Simulation summary

r²SCAN, averaged at 300 K run on monoclinic NaSbS2 [C2/c] finished: ⟨mh*⟩ = 0.41 m0
DFT (r2SCAN) run on CaLa₂O₄ [Fd3̄m, #227] finished: cell volume per atom = 18.6 Å^3/atom
r²SCAN+rVV10 with independent particles and HSE06's gap, at 589 nm run on ordered LiBr₁.₅Cl₀.₅O₂ [P1, #1], gap: HSE06, wavelength: 589, thickness: 500 finished: refractive index at 589 nm (for photon energies below the direct gap) = 1.91, double refraction at 589 nm (if that is longer than the direct-gap wavelength) = 0.754
DFT (r2SCAN) run on LiGaH₄ [I4̄, #82] finished: formation enthalpy = -0.14 eV/atom
r²SCAN+rVV10 run on TaO2I [Cmcm] finished: lowest optical phonon frequency ω_opt(Γ) = 37 cm-1, top of the phonon spectrum at Γ with the LO–TO correction applied = 806 cm-1
DFT (r2SCAN) run on ordered Na₀.₅Li₀.₅MgCl₃ [R3, #146] finished: theoretical density = 2.29 g/cm³, decomposition energy (negative if stable) = 32 meV atom⁻¹, cohesive energy (E_coh) = 3.49 eV/atom
r²SCAN+rVV10 run on TaOIBr [C2/m, #12] finished: formation enthalpy = -1.63 eV/atom
r²SCAN+rVV10 run on Sr₃Sc₂O₅I₂ [Cmcm, #63] finished: effective mass of electrons = 0.88 m0
DFT (r2SCAN) run on PdHg₂ [P4/mmm, #123] finished: theoretical density = 12.61 g/cm³, decomposition energy (negative if stable) = -8 meV atom⁻¹, cohesive energy (E_coh) = 1.86 eV/atom, N(EF) = 0.39 per eV per atom
r²SCAN+rVV10 run on ThBiSb [I4/mmm, #139] finished: cell volume per atom = 30.8 Å^3/atom
DFT (r2SCAN) run on In₂ThO₄ [P4/mmm, #123] finished: cell volume per atom = 16.9 Å^3/atom
hybrid DFT (HSE06) run on Ta₃Ir₃ZnSb₂ [Imm2, #44] finished: formation enthalpy = -0.64 eV/atom
DFT (r2SCAN) run on SrLa₂Ga₂O₇ [I4/mmm, #139] finished: theoretical density = 6.68 g/cm³, decomposition energy (negative if stable) = 13 meV atom⁻¹, cohesive energy (E_coh) = 5.91 eV/atom
PBE0 run on ScAlCO [R-3m] finished: cell volume per atom = 11.5 Å^3/atom; vs measured: volume = 11.55 Å³/atom (293 K, diffraction)
PET-OMAD, anharmonic (SCPH), at 300 K, on a structure that the potential relaxed and DFT didn't run on Sr2ScAsO6 [Fm-3m], temperature: 300 finished: V(300 K) from SCPH with an ML potential = 12.11 Å^3/atom
Boltzmann equation in r²SCAN run on wolframite-type MgWO4 [P2/c] finished: wave-like tunneling fraction of the lattice thermal conductivity at 300 K from the Boltzmann transport equation with r2SCAN = 5 %, isotropic average of the lattice thermal conductivity at 300 K at the r2SCAN level = 7.5 W/mK, κL,max/κL,min at 300 K (r2SCAN, BTE) = 1.94, minimum over directions of the lattice thermal conductivity κl at 300 K from r2SCAN Boltzmann transport = 5.30 W/mK, mean relative phonon linewidth at 300 K (BTE, r2SCAN) = 1.6 %